Calculated properties

With vdW-DF2, we obtain for P on the S site in SSe$_4$TeZr$_3$ [P3m1, trigonal] (substituted fraction x = 1/4) (remark: doubtful: the average over energy may be far from the value at the Fermi level itself, and can even change the other way) a density of electronic states g(E) within roughly 0.4 eV on either side of the Fermi level of 0.159 states/eV per atom.
Calculations on the CrB-type GeY(110) surface (11.8 Å thick film) with DFT-r2SCAN yield an avg. NN distance r$_{NN}$ of 2.799 Å, a film thickness (nucleus to nucleus) of 10.39 Å and a shortest interatomic distance of 2.673 Å.
Calculations on the (100) surface of La3InSn3 [C2/m] (11.4 Å film) with EV93 yield a density of electronic states g(E) within roughly 0.2 eV on either side of the Fermi level of 0.827 states/eV per atom.
With HSE12s, we obtain for the (100) surface of Mg3Si2 [P43212] (5.2 Å film) a density of electronic states g(E) within roughly 0.2 eV on either side of the Fermi level of 0.183 states/eV per atom.
With HISS, we obtain for Ag$_3$Al$_5$GaLa$_3$Pd$_3$ [P1, triclinic] (pair in the middle configuration) (remark: doubtful: it includes the strain energy of another functional's geometry) an E$_{int}$ of the pair (< 0 for attraction) of -0.047 eV.
Calculations on a neutral Pt vacancy (site 3 of 5) in CrRhPt14 [P4/mmm] (32-atom cell) with BEEF-vdW (remark: doubtful) yield a cell spin magnetic moment of 3.3 Bohr magnetons.
With DFT (LDA), we obtain for orthorhombic CaTiO3 [Pnma] a computed largest E$_g$ near the Fermi energy of 2.369 eV and a computed occupied-unoccupied gap of 2.369 eV. Experiment gives it a band gap of 3.2 eV (powder, 295 K, UV-vis absorption).
With LDA+SOC, we obtain for a slab model of the (0001) surface of Ag$_3$Au$_2$ (~12 Å slab cut parallel to the {111} planes of the cubic parent structure) a density of electronic states g(E) within roughly 0.2 eV on either side of the Fermi level of 0.289 states/eV per atom.
With DFT-PBEsol, we obtain for Sr on the La site in Ge$_2$LaNbO$_8$ [I$\bar{4}$, tetragonal] (substituted fraction x = 1/4) (remark: doubtful) a cell spin magnetic moment of 0.000 Bohr magnetons and a largest local magnetic moment (spin contribution) of 0.000 Bohr magnetons.
With DFT-PBEsol, we obtain for a neutral vacancy on the Fe sublattice (site 1 of 4) in Fe$_{15}$Pd [Pm$\bar{3}$m, cubic] (32-atom supercell) a density of electronic states g(E) within roughly 0.4 eV on either side of the Fermi level of 0.993 states/eV per atom, a spin polarization around the Fermi energy of 11.93 %, a cell spin magnetic moment of 68.17 Bohr magnetons and a largest local magnetic moment (spin contribution) of 2.476 Bohr magnetons.
Calculations on Mn on the Ag site (2-fold site) in AgS$_2$Sb [P$\bar{1}$, triclinic] (substituted fraction x = 1/8) with DFT-PBEsol (remark: doubtful: the moment doesn't fit the electron count, so bands are partly filled on this k-mesh) yield a cell spin magnetic moment of 4.663 Bohr magnetons and a largest local magnetic moment (spin contribution) of 3.917 Bohr magnetons.
Calculations on a slab model of the (111) surface of NNi$_6$Pd$_2$ (thickness ≈ 8 Å, indices referred to the ordered cell, Cu substituted for the outermost Ni) with HSEsol yield a computed E$_{gap}$ of 0.00 eV.